{"formula": "ordered In0.25Ga0.75As", "sg": "Pmm2, no. 25", "case": "under biaxial strain of -1% in the (010) plane", "xc": "HISS", "remark": "without LO-TO splitting", "ω_max(Γ) [1/cm]": 282}
{"formula": "PdPt5Sn2", "sg": "I4/mmm", "xc": "optB88-vdW", "density of states within about 0.4 eV of the Fermi energy [states/eV per atom]": 0.349, "E_mix (ref. Pt3Sn and Pd3Sn, both Pm-3m) [meV per atom]": -12.62}
{"formula": "Nb5Fe", "sg": "P4/mmm, no. 123", "xc": "r²SCAN+rVV10", "theoretical electronic band gap [eV]": 0.0}
{"formula": "LaCN2F", "sg": "P21/m, no. 11", "xc": "r²SCAN", "ΔE_f [eV per atom]": -1.9}
{"formula": "rhombohedral LaGaO3", "sg": "R-3c", "lab value": "LaGaO3 (orthorhombic perovskite, Pnma): band gap 4.4 eV", "xc": "HSE06", "theoretical smallest direct gap [eV]": 5.633}
{"formula": "Au5In", "sg": "P4/mmm", "xc": "HSE06", "remark": "without LO-TO splitting", "ω_max(Γ) [1/cm]": 152}
{"formula": "MoTeS4", "sg": "P2/m", "case": "+1% biaxial strain in the (100) plane", "xc": "HSEsol", "largest local magnetic moment (spin contribution) [μB]": 1.862}
{"formula": "TiNb3W2Al2", "sg": "I4mm, no. 107", "xc": "PBEsol", "ΔE_f [eV per atom]": -0.2}
{"formula": "BeMgSn2P4", "sg": "I-42m", "xc": "r²SCAN", "hole effective mass (harmonic mean over directions) [m_e]": 0.259}
{"formula": "Al2B3P4As", "sg": "R3m, no. 160", "xc": "SOGGA", "ΔE_f [eV per atom]": -0.1}
{"formula": "InGaV2O8", "sg": "C2/m", "xc": "HSE06", "theoretical electronic band gap [eV]": 4.7}
{"formula": "RbKBaSrCl6", "sg": "R3", "xc": "PBEsol", "G_VRH [GPa]": 6.50, "aggregate Young's modulus Y (VRH) [GPa]": 17.58, "C11 [GPa]": 32.09, "C12 [GPa]": 19.56, "C13 [GPa]": 15.55}
{"formula": "BaCaIn2N2", "sg": "Imma", "xc": "HSE06", "ΔE_f [eV per atom]": -0.4}
{"formula": "zincblende MgTe", "case": "(001) biaxial strain, ε_∥ = +1.6%, ε_⊥ = 0", "lab value": "unstrained MgTe (F-43m): band gap 3.5 eV (quoted in the Experimental column of Table 1)", "xc": "DSH", "theoretical electronic band gap [eV]": 3.6}
{"formula": "AlBN2", "sg": "Pc", "case": "+1% uniaxial strain along [001]", "xc": "PBEsol on HSE06 bands + spin-orbit coupling", "electron mobility (directional average, 300 K) [cm²/Vs]": 229.2, "μ_e along the stress axis at room temperature [cm²/Vs]": 302.4, "average electron mobility perpendicular to the stress at room temperature [cm²/Vs]": 192.5}
{"formula": "3R-WS2", "sg": "R3m", "case": "+1.2% uniaxial strain along [1-100]", "lab value": "unstrained WS2 (R3m): volume 17.74 Å³/atom (diffraction)", "xc": "GFN1-xTB (tight binding)", "remark": "doubtful: it relaxed to a cell whose proportions differ from the given one's by over 8%", "volume per atom [Å3/atom]": 17}
{"formula": "Mg2Cu3S4Te", "sg": "R3m, no. 160", "xc": "r²SCAN", "wavenumber of the lowest-lying optical phonon at the Brillouin zone centre (negative if imaginary) [1/cm]": 17.47}
{"formula": "hexagonal NbB2", "case": "under biaxial strain of +0.8% in the (10-10) plane", "xc": "r²SCAN", "wavenumber of the lowest-lying optical phonon at the Brillouin zone centre (negative if imaginary) [1/cm]": 405.7}
{"formula": "Rb2ZrCl2Br4", "sg": "C2/m", "case": "+2% uniaxial strain along [010], other dimensions held", "xc": "PBEsol", "remark": "without LO-TO splitting", "ω_max(Γ) [1/cm]": 305}
{"formula": "cubic perovskite SrFeO3", "sg": "Pm-3m, no. 221", "case": "under biaxial strain of +3% in the (110) plane", "lab value": "SrFeO3 (Pm-3m): ordered moment 2.96 μB (for Fe, at 2 K, by neutron diffraction, on a single crystal)", "xc": "PBEsol", "density of states within about 0.2 eV of the Fermi energy [states/eV per atom]": 0.225, "spin polarisation near the Fermi level [%]": -27.20, "largest local magnetic moment (spin contribution) [μB]": 2.757, "E_strained − E_unstrained [meV per atom]": 20.50, "average in-plane stress (tensile positive) [GPa]": 9.589}
{"formula": "AuCu2Zn", "sg": "P4/mmm, no. 123", "xc": "optB88-vdW", "wavenumber of the lowest-lying optical phonon at the Brillouin zone centre (negative if imaginary) [1/cm]": 91.99}
{"formula": "Ni5Al3", "sg": "Cmmm, no. 65", "case": "under biaxial strain of +3% in the (010) plane", "xc": "HSE12s", "volume per atom [Å3/atom]": 11}
{"formula": "NbTiSi", "sg": "I4/mmm, no. 139", "xc": "PET-MAD-S 1.6 (machine-learned potential)", "volume per atom [Å3/atom]": 16}
{"formula": "CaPdO3", "sg": "P63mc, no. 186", "xc": "PBEsol", "total (electronic + ionic) dielectric constant": 17}
{"formula": "TlCdRhCl6", "sg": "P312", "case": "+0.5% biaxial strain in the (10-10) plane", "xc": "PBEsol", "E_strained − E_unstrained [meV per atom]": 0.123, "average in-plane stress (tensile positive) [GPa]": 0.142}
{"formula": "A15 V3Sb", "sg": "Pm-3n", "xc": "AM05", "remark": "without LO-TO splitting", "ω_max(Γ) [1/cm]": 283}
{"formula": "CuF3", "sg": "C2/m", "xc": "HSE06+D3(BJ)", "remark": "without LO-TO splitting", "ω_max(Γ) [1/cm]": 528}
{"formula": "KTlInTaSe4", "sg": "I222", "xc": "N12", "G_VRH [GPa]": 7.90, "aggregate Young's modulus Y (VRH) [GPa]": 20.67, "frequency of the highest optical mode at Γ in the computed cell [1/cm]": 273.9, "E_mix (ref. KTl2TaSe4 and KIn2TaSe4, both I-42m) [meV per atom]": -1.001, "ν_VRH": 0.308, "longitudinal wave velocity of the polycrystalline aggregate [km/s]": 2.231}
{"formula": "Mg4ZnSe5", "sg": "R3m", "xc": "LDA", "volume per atom [Å3/atom]": 25}
{"formula": "MgLa2TiO6", "sg": "R-3, no. 148", "xc": "B3LYP", "theoretical electronic band gap [eV]": 5.2}
{"formula": "WIr4Al3", "sg": "P4/mmm", "case": "on the lattice of WCu4Al3", "xc": "PBEsol", "intrinsic resistivity at 300 K [micro-ohm cm]": 6}
{"formula": "ordered Mg1.75Zn0.25Si", "sg": "P-43m, no. 215", "xc": "PBEsol", "wavenumber of the lowest-lying optical phonon at the Brillouin zone centre (negative if imaginary) [1/cm]": 100.7}